First-principles data

Q: What does PBEsol give for In₂CaSi₂ (space group #99)?
A: The ΔEf is 0.04 eV atom⁻¹.

Task: estimate the PBEsol result for AlSc₂Sb₃ (space group #187).
Answer: ΔEf -0.55 eV atom⁻¹

Task: estimate the PET-OMat-S (machine-learned potential) result for V₄Pb₃Ba₃S₁₆ (space group #12).
Answer: ΔEf -0.99 eV atom⁻¹

Task: estimate the PET-OMat-S (machine-learned potential) result for Pt2Cu2InAl (space group P-6m2).
Answer: ΔEf -0.38 eV atom⁻¹

Task: estimate the LDA result for CaCsClI₂ (space group #123) (remark: doubtful: it includes the strain energy of another functional's geometry).
Answer: ΔEf -2.25 eV atom⁻¹

Task: estimate the PBEsol result for Sn₂CaLi (space group #216).
Answer: ΔEf -0.33 eV atom⁻¹

Q: What does PBEsol give for GaAlIn₂O₆ (space group #8)?
A: The ΔEf is -2.08 eV atom⁻¹.

Task: estimate the LDA result for ReMoS₄ (space group #187) (remark: doubtful: it includes the strain energy of another functional's geometry).
Answer: ΔEf -0.77 eV atom⁻¹

Task: estimate the PBE result for Cd2SnGeO6 (space group R3).
Answer: ΔEf -1.40 eV atom⁻¹

Q: What does rSCAN give for Co₂RhRu (space group #156) (remark: doubtful: it includes the strain energy of another functional's geometry)?
A: The ΔEf is 0.10 eV atom⁻¹.

Task: estimate the r²SCAN result for PdO2 (space group I41/amd) (remark: doubtful: it includes the strain energy of another functional's geometry).
Answer: ΔEf -0.27 eV atom⁻¹

Q: What does MS2 give for AlGaInP₃ (space group #44) (remark: doubtful: it includes the strain energy of another functional's geometry)?
A: The ΔEf is -0.45 eV atom⁻¹.

Q: What does PBEsol give for CuInI4 (space group R-3m)?
A: The ΔEf is -0.26 eV atom⁻¹.

Task: estimate the SCAN result for HfTi2VSi8 (space group Pm) (remark: doubtful: it includes the strain energy of another functional's geometry).
Answer: ΔEf -0.44 eV atom⁻¹

Task: estimate the LDA result for Ta₅ZrCN₅ (space group #156) (remark: doubtful: it includes the strain energy of another functional's geometry).
Answer: ΔEf -1.40 eV atom⁻¹

Task: estimate the LDA result for Ga₄TeSe₂S (space group #156) (P3m1 order with 12% unlike pairs) (remark: doubtful: it includes the strain energy of another functional's geometry).
Answer: ΔEf -0.51 eV atom⁻¹

Q: What does PBEsol give for FeSrNSe₂ (space group #123) (remark: doubtful: it includes the strain energy of another functional's geometry)?
A: The ΔEf is -0.53 eV atom⁻¹.

Q: What does vdW-DF-C09 give for IrWO₄ (space group #187)?
A: The ΔEf is -1.03 eV atom⁻¹.

Task: estimate the r2SCAN+D3(BJ) result for Ga₃In₅Te₈ (space group #156).
Answer: ΔEf -0.42 eV atom⁻¹

Q: What does PBE give for SnNiCu₂ (space group #216)?
A: The ΔEf is -0.04 eV atom⁻¹.
Experimentally, SnNiCu2 (alloy, Fm-3m) has a formation enthalpy of -56.39 kJ/mol (298 K, tin solution drop calorimetry).

Q: What does PBEsol give for GaHf (space group #187)?
A: The ΔEf is -0.35 eV atom⁻¹.

Q: What does r2SCAN+rVV10 give for PdS2 (space group P63/mmc) (remark: doubtful: it includes the strain energy of another functional's geometry)?
A: The ΔEf is -0.02 eV atom⁻¹.
Experimentally, PdS2 (Pbca) has a formation enthalpy of -78 kJ/mol (give or take 0.044, at 298 K).

Q: What does rSCAN give for LiCaHSnO₄ (space group #4) (remark: doubtful: it includes the strain energy of another functional's geometry)?
A: The ΔEf is -2.11 eV atom⁻¹.

Task: estimate the PBEsol result for PbVCs₂I₆ (space group #225).
Answer: ΔEf -1.08 eV atom⁻¹